Task: estimate the DFT (r2SCAN) result for RbAlTiO4 (space group Pnn2) (no spin).
Answer: computed direct band gap 5.15 eV

Q: What does DFT (r2SCAN) give for trigonal CsPbBiS3 (space group P3m1)?
A: The cell volume per atom is 29.7 Å^3/atom.

Q: What does DFT (r2SCAN) give for tetragonal Cu9Ga13S24 (space group P-4)?
A: The effective mass of electrons is 0.49 m0.

Experimentally, EuAg4Sb2 (R-3m) has a saturation moment per atom of 0.9857 μB (trigonal CaCu4P2-type, single crystal, in a saturating field, 2 K, VSM magnetisation).
Q: What does DFT (r2SCAN) give for rhombohedral EuAg4Sb2 (space group R-3m)?
A: The net magnetic moment μ is 0.99 μB/atom.

Q: What does DFT (r2SCAN) give for orthorhombic UHf2C3 (space group Immm)?
A: The net magnetic moment μ is 0.00 μB/atom.

Q: What does vdW-DF-cx give for rhombohedral TmOCl (space group R-3m) (remark: 4f moments left out)?
A: The net magnetic moment μ is 0.00 μB/atom.

Task: estimate the linear response in PBEsol result for LiLa2Mg3 (space group P63/mmc).
Answer: electron-phonon coupling constant 0.96

Q: What does DFT (PBE) give for rhombohedral TaSeS (space group R3m)?
A: The net magnetic moment μ is 0.00 μB/atom.

Task: estimate the harmonic phonons (r²SCAN+U, with PBEsol+U's Born charges) result for trirutile Cr2WO6.
Answer: lowest ω_opt(Γ) (r2SCAN+U, < 0 if imaginary) 96 1/cm, r2SCAN+U maximum zone-center phonon frequency without the nonanalytic correction 861 1/cm, lowest phonon frequency at cell-doubling wave vectors (r2SCAN+U, negative if imaginary) 70 1/cm, r2SCAN+U most negative phonon frequency (0 if no imaginary modes) 0 1/cm, highest lattice vibrational frequency from r2SCAN with a Hubbard U correction 861 1/cm and average phonon frequency (r2SCAN+U) 416 1/cm

Q: What does r²SCAN, of the electrons alone give for Na2BeSe2 (space group Ibam)?
A: The birefringence Δn is 0.126 and the refractive index (RI) is 2.057.

Task: estimate the r²SCAN+rVV10 result for trigonal Sn4Se3I2 (space group P-3m1).
Answer: calculated density 5.74 g/cm³, formation energy with respect to competing phases 38 meV per atom and cohesive energy 3.22 eV/atom

Task: estimate the hybrid DFT (HSE06) result for rhombohedral K7SbS6 (space group R3).
Answer: computed direct band gap 1.37 eV

Task: estimate the DFT (r2SCAN) result for Sr3CuZnN3 (space group I4mm).
Answer: highest zone-centre vibrational wavenumber excluding the longitudinal-optical (LO) shift 790 1/cm

Q: What does DFT (r2SCAN) give for orthorhombic SrSn4 (space group Cmcm)?
A: The fraction of incident solar radiation absorbed by a flat surface is 24 %, the −ε_1/ε_2 at 532 nm is 1.15, the optical reflectivity at a wavelength of 532 nm is 74 %, the luminous transmittance in daylight (10 nm film) is 21 %, the difference in reflectivity between polarization directions at a wavelength of 532 nm is 18 points and the intermediate principal plasma energy normalized to the largest is 0.82.

Q: What does r²SCAN+rVV10 give for hexagonal NaAuTe (space group P63/mmc)?
A: The volume-normalized absorption cross-section of a small spherical particle in water, averaged over λ = 400–700 nm is 5.9 μm² per μm³.

Task: estimate the DFT (PBEsol) result for tetragonal CeThRh2Sb2 (space group P-4m2) (temperature: 300).
Answer: proportion of heat-carrying phonon scattering caused by 4-phonon interactions at 300 K (Peierls-Boltzmann equation, DFT-PBEsol) 12 % and thermal-conductivity-weighted median phonon mean free path Λ_50 at 300 K (Boltzmann transport, PBEsol) 9.2 nm

Task: estimate the r²SCAN+rVV10 result for HgCd2Br6 (space group C222).
Answer: calculated density 5.10 g/cm³, formation energy with respect to competing phases 78 meV per atom and cohesive energy 2.17 eV/atom

Task: estimate the r²SCAN+rVV10 result for elpasolite K2NaCoF6.
Answer: calculated density 3.49 g/cm³ and cohesive energy 4.16 eV/atom

Q: What does DFT (r2SCAN) give for La3O4Br (space group R-3m)?
A: The calculated density is 5.91 g/cm³, the formation energy with respect to competing phases is 22 meV per atom and the cohesive energy is 6.59 eV/atom.

Task: estimate the DFT (r2SCAN) result for thortveitite-type Cd2As2O7.
Answer: effective mass of electrons 0.31 m0

Q: What does DFT (r2SCAN) give for cubic Hf6Cu8Be15 (space group Fm-3m)?
A: The calculated density is 8.49 g/cm³, the formation energy with respect to competing phases is -58 meV per atom, the cohesive energy is 4.64 eV/atom and the total density of states (TDOS) at E_F is 0.30 per eV per atom.

Task: estimate the r²SCAN+rVV10 result for orthorhombic Rb2WSe4 (space group Pnma).
Answer: frequency of the softest optical mode at the Brillouin-zone center 20 1/cm and maximum phonon frequency ω_max at Γ (with NAC) 330 1/cm

Task: estimate the DFT (PBEsol) result for monoclinic BaNF (space group C2/m).
Answer: ω_log 17.0 meV and product λ⟨ω²⟩ of EPC constant and mean square phonon frequency 271 meV²

Task: estimate the r²SCAN+D4 result for hexagonal GaSe (space group P-6m2).
Answer: net magnetic moment μ 0.00 μB/atom